Compound & Space group & System & Theory & Remark & Result & expt. \\
\hline
CdZn2S3 & P31m & (10-10) surface, 5.8 Å film & r2SCAN+D3(BJ)-ATM & - & surface energy σ 0.59 J/m2 & - \\
Mg2ZrPt9 & P4/mmm, #123 & substitutional nickel on the platinum site (NiPt) (site 1 of 4), 1-in-18 replacement & TM & - & near-Fermi-level density of states (DOS, window half-width ≈ 0.4 eV) 0.713 states/eV per atom & - \\
Sc4Ni5Zn & P4/mmm, #123 & (110) slab, film 6.6 angstroms in thickness & PBEsol & - & surface energy σ 1.49 J/m2 & - \\
La3IrNi2Sn3 & P-62m, #189 & - & MACE-MPA-0 (machine-learned potential) & - & ΔEf -0.70 eV per atom & - \\
HfZrMoZn & P4mm, #99 & (110) slab, film 11.9 angstroms in thickness & HSE06 & doubtful: it includes the strain energy of another functional's geometry & surface energy σ 2.06 J/m2 & - \\
chalcopyrite AgGaTe2 & - & substitutional cobalt on the gallium site (CoGa), 1-in-8 replacement & PBEsol & - & net μ_spin per cell 2.001 μB; maximum spin magnetic moment on a single atom 1.520 μB & - \\
CaPdRhGe2 & I-4m2, #119 & neutral calcium self-interstitial (Ca_i), 25-atom simulation cell, with respect to the elemental phases & optB88-vdW & doubtful: it includes the strain energy of another functional's geometry & defect formation enthalpy ΔHf 3.69 eV & - \\
BaSr2Fe2SnO9 & P-3m1, #164 & - & PBEsol & - & θD from the mean sound velocity 533.1 K & - \\
Al3PAs2 & P63mc & - & HSE06 & - & effective mass of electrons 0.35 m_0 & - \\
In2Al4P3Sb3 & P3m1, #156 & - & HSE06 & - & ΔEf -0.34 eV per atom & - \\
Y8Ge5Sn & I-4 & As substituting for Ge (site 1 of 2), 1 in 10 & LDA & doubtful: it includes the strain energy of another functional's geometry & substitution energy -1.11 eV & - \\
CrMnSe4 & - & freestanding sheet & LDA & - & work function Φ 5.58 eV & - \\
Ni4Au3In2 & C2/m, #12 & - & AM05 & - & near-Fermi-level density of states (DOS, window half-width ≈ 0.4 eV) 0.691 states/eV per atom & - \\
TaMoS4 & Pc, #7 & freestanding sheet, N = 2 layers & rVV10 & - & near-Fermi-level density of states (DOS, window half-width ≈ 0.2 eV) 0.524 states/eV per atom & - \\
C14 Laves phase ScTc2 & P63/mmc & - & HSE06 & - & near-Fermi-level density of states (DOS, window half-width ≈ 0.4 eV) 0.677 states/eV per atom & - \\
Au2SnBi & P-6m2, #187 & substitutional lead on the bismuth site (PbBi), 1-in-8 replacement & r2SCAN & - & substitution energy -0.19 eV & - \\
HfZrCSi & P4/mmm, #123 & (110) slab, film 10.0 angstroms in thickness & r2SCAN & - & surface energy σ 0.97 J/m2 & - \\
MgVN2 & R-3m, #166 & - & PBEsol & - & calculated energy band gap 0.00 eV & - \\
CdHg2S2Se & Cmc2_1, #36 & (010) slab, film 10.9 angstroms in thickness & SG4 & doubtful: it includes the strain energy of another functional's geometry & surface energy σ 0.19 J/m2 & - \\
SrTa4O11 & P6_322, #182 & substitutional yttrium on the tantalum site (YTa) (site 1 of 2), 1-in-8 replacement & DD-r2SCANH & - & calculated widest DOS gap near the Fermi level EF 3.200 eV; calculated electronic gap between occupied and empty levels 2.656 eV; net μ_spin per cell 2 μB; maximum spin magnetic moment on a single atom 0.788 μB & - \\
Ra2Sn & Fm-3m, #225 & - & SCAN+rVV10 & - & average volume per atom 51.8 A^3/atom & - \\
AgNbO3 & P2_1/c, #14 & - & PBEsol & - & calculated energy band gap 1.70 eV & AgNbO3 (phase not stated): band gap = 2.86 eV \\
HgSe & Pnma, #62 & - & r2SCAN+D3(BJ) & - & average volume per atom 27.7 A^3/atom & HgSe (F-43m): volume = 28.07 Å³/atom (diffraction) \\
Cs2PdSb2 & C2/c, #15 & substitutional silver on the palladium site (AgPd), 1-in-6 replacement & r2SCAN & - & lattice parameter a 7.690 angstrom; cell length b 15.34 angstrom; unit-cell parameter c 6.808 angstrom; average of the 4 shortest interatomic distances from the doping site 2.818 angstrom; change in average atomic volume 0.214 % & - \\